When Ta3Nb2VAs3P3 [No. 5] (uniaxial strain ε = +3% along [001]) is calculated with DFT (r2SCAN), the theoretical bandgap energy is 0.00 eV.
We ran rVV10 on C17H15NO4 [No. 1] (+2% biaxial strain in (001), no Poisson relaxation) and found that its theoretical smallest direct gap is 2.280 eV.
When Pb2SnTiO6 [No. 225] is calculated with DFT (r2SCAN), the cell parameter a is 8.021 Å, the density ρ is 8.713 g/cm3, the mean distance to the closest neighbouring atom is 2.145 Å, the minimum first-shell distance around O is 1.961 Å and the maximum distance from O to its first-shell neighbors is 2.050 Å.
When skippenite (Bi2Se2Te) [No. 166] is calculated with HSE06+D3, the theoretical smallest direct gap is 1.331 eV and the hole effective mass (harmonic mean over directions) is 0.464 m₀. In experiments on Bi2Se2Te (alloy, R-3m), the band gap is 0.25 eV (ARPES at 10-80 K).
When scheelite-type YVO4 [I41/a] (-1.2% biaxial strain in the (100) plane) is calculated with DFT-PBEsol (remark: doubtful), the average electron effective mass is 3.02 m₀.
When Pb3Ge5Se2Te6 [No. 8] (uniaxial strain ε = +1% along [100]) is calculated with DFT (r2SCAN) (remark: doubtful), the lattice parameter c is 28.07 Å.
When LaMnIn5 [P4/mmm] (+1% biaxial strain in the (100) plane, other dimensions held) is calculated with WC, the magnetic moment per atom is 0.40 μ_B/atom.
When Rb2SnH5F [I4mm] is calculated with PET-MAD-S 1.6 (machine-learned potential), the shear modulus (VRH average) is 8.02 GPa, the VRH Young's modulus is 20.26 GPa, the elastic modulus C11 is 27.68 GPa, the elastic modulus C12 is 7.89 GPa, the elastic modulus C13 is 7.94 GPa and the elastic modulus C33 is 25.63 GPa.
When Na2Li2CaBi2 [No. 166] is calculated with hybrid DFT (HSE06), the formation energy per atom is -0.68 eV/atom.
When YbNi2As2 [No. 139] is calculated with DFT (r2SCAN), the cell parameter a is 4.005 Å, the density ρ is 9.204 g/cm3, the mean distance to the closest neighbouring atom is 2.487 Å, the minimum first-shell distance around Ni is 2.332 Å and the maximum distance from Ni to its first-shell neighbors is 2.332 Å.
When Rh2Pt7 [No. 69] is calculated with PBEsol+SOC, the density of states N(E) averaged over approximately E_F ± 0.2 eV is 1.750 states/eV per atom.
When Fe2NiPt [No. 123] is calculated with DFT-PBEsol, the cell parameter a is 3.633 Å, the lattice parameter c is 3.679 Å, the density ρ is 12.50 g/cm3 and the mean distance to the closest neighbouring atom is 2.569 Å.
When GaAl5SbAs5 [No. 25] (+3% shear deformation between [100] and [010]) is calculated with B1WC, the theoretical bandgap energy is 1.69 eV.
When NaLaNiCuAs2 [P-6m2] is calculated with hybrid DFT (HSE06), the atomic volume is 20.4 A^3/atom.
We ran DFT (LDA) on Ti2Rh2ZnCu [No. 12] and found that its density of states N(E) averaged over approximately E_F ± 0.2 eV is 0.666 states/eV per atom.
We ran DFT (r2SCAN) on Li2Ta2SeS3 [No. 156] and found that its atomic volume is 16.3 A^3/atom.